## francium magnesium tin telluride (Fr2MgSnTe4) in I-42m, no. 121
r2SCAN+rVV10 results
magnetization M: 0.00 Bohr magnetons per atom

## Ba-Zn-Al compound BaZnAl in P-6m2, no. 187
r2SCAN results
magnetization M: 0.06 Bohr magnetons per atom

## hafnium gold boride (Hf5Au3B) in P63/mcm, no. 193
r2SCAN+rVV10 results
magnetization M: 0.00 Bohr magnetons per atom

## La-Pt-Be compound LaPtBe in I41md, no. 109
r2SCAN results
magnetization M: 0.00 Bohr magnetons per atom

## barium scandium molybdenum oxide (Ba2ScMoO6) in Fm-3m, no. 225
PBE results
magnetization M: 0.00 Bohr magnetons per atom

## lutetium hafnium niobium oxide (LuHfNbO6) in Cc, no. 9
HSE06 results
magnetization M: 0.00 Bohr magnetons per atom

## Hg4O2BrF in P1, no. 1
r2SCAN+rVV10 results
magnetization M: 0.00 Bohr magnetons per atom

## scandium iridium silicide (Sc4Ir7Si6) in Im-3m, no. 229
r2SCAN results
magnetization M: 0.00 Bohr magnetons per atom

## LiGaGe2Se6 in Cc, no. 9
PBE results
magnetization M: 0.00 Bohr magnetons per atom

## Ba-Pt-Zn compound BaPt3Zn5 in Cmcm, no. 63
r2SCAN+rVV10 results
magnetization M: 0.00 Bohr magnetons per atom

## LiFeSiO4 in I-4, no. 82
r2SCAN+rVV10 results
magnetization M: 0.00 Bohr magnetons per atom

## LaTe2S in Cmcm, no. 63
rev-vdW-DF2 results
magnetization M: 0.00 Bohr magnetons per atom

## Na6ZnSn2 in C2/m
r2SCAN results
magnetization M: 0.00 Bohr magnetons per atom

## L12 TaRh3 in Pm-3m
r2SCAN results
magnetization M: 0.00 Bohr magnetons per atom

## Heusler Co2MnSn
PBE results
magnetization M: 1.26 Bohr magnetons per atom
experiment: saturation moment per atom = 1.27 μB (saturation magnetisation)

## Na2Ta3Se9 in Amm2
r2SCAN results
magnetization M: 0.00 Bohr magnetons per atom

## rubidium copper sulfide (RbCuS) in P63/mmc, no. 194
r2SCAN+rVV10 results
magnetization M: 0.00 Bohr magnetons per atom

## Ca3N2 in R-3c
r2SCAN+rVV10 results
magnetization M: 0.00 Bohr magnetons per atom

## rubidium iron iodide (Rb2FeI4) in P-1, no. 2
r2SCAN+U+rVV10 results
magnetization M: 0.00 Bohr magnetons per atom

## barium indium arsenide (BaIn2As2) in P63/mmc, no. 194
r2SCAN results
magnetization M: 0.00 Bohr magnetons per atom

## strontium copper rhenium oxide (Sr2CuReO6) in I4/m, no. 87
r2SCANh results
magnetization M: 0.00 Bohr magnetons per atom

## MgFeF5 in C2/c
r2SCAN+U results
magnetization M: 0.00 Bohr magnetons per atom

## cesium strontium indium selenide (CsSrInSe3) in Cmcm, no. 63
r2SCAN+rVV10 results
magnetization M: 0.00 Bohr magnetons per atom

## gadolinium yttrium phosphide (Gd2Y3P4) in R-3m, no. 166
r2SCAN+rVV10 results
magnetization M: 0.00 Bohr magnetons per atom

## K3Ac2Ta3O12 in R3
HSE06 results
magnetization M: 0.00 Bohr magnetons per atom

## Zr-Os-Ir-Be compound ZrOs2IrBe2 in Cmmm, no. 65
r2SCAN results
magnetization M: 0.00 Bohr magnetons per atom

## Li4SiO4 in P-421c, no. 114
HSE06 results
magnetization M: 0.00 Bohr magnetons per atom

## sodium copper manganese telluride (NaCuMnTe2) in Fdd2, no. 43
r2SCAN results
magnetization M: 0.00 Bohr magnetons per atom

## LaAuPb in F-43m
PBE results
magnetization M: 0.00 Bohr magnetons per atom

## Ti-Co-Bi compound TiCoBi in F-43m, no. 216
r2SCAN+rVV10 results
magnetization M: 0.00 Bohr magnetons per atom

## potassium manganese bromide (K3MnBr5) in P63/mcm, no. 193
r2SCAN+U+rVV10 results
magnetization M: 0.00 Bohr magnetons per atom

## nickel palladium oxide (Ni2PdO3) in P-3m1, no. 164
r2SCAN+U+rVV10 results
magnetization M: 0.00 Bohr magnetons per atom